Simulation summary

Q: What does PBEsol give for Hf4NbMoC6 (C2/m)?
A: The volume is 11.6 Å³/atom.

Q: What does TM give for BaGeP₂Se₈ (C2/m, monoclinic)?
A: The volume is 25.1 Å³/atom.

As measured, unstrained Ta2Ni (I4/mcm) has a volume of 15.69 Å³/atom (diffraction).
Task: estimate the SevenNet-l3i5 (machine-learned potential) result for CuAl2-type Ta₂Ni ((100)-plane biaxial strain: -1%).
Answer: volume 15.6 Å³/atom

Task: estimate the GFN1-xTB (tight binding) result for Ga₂AlAs₃ (P3m1, trigonal) (1 GPa).
Answer: volume 22.8 Å³/atom

Task: estimate the r²SCAN result for TaVN₂ (Cmc2₁, orthorhombic).
Answer: volume 9.7 Å³/atom

Q: What does HSE06 give for CrCo₂Ni₂ (C2/m, monoclinic) (remark: doubtful: the cell isn't fully relaxed)?
A: The volume is 12.2 Å³/atom.

Q: What does r²SCAN give for WMo (Cmme, orthorhombic)?
A: The volume is 15.8 Å³/atom.

Q: What does WC give for Sr₂CaMg₆N₆ (P-31m, trigonal)?
A: The volume is 14.1 Å³/atom.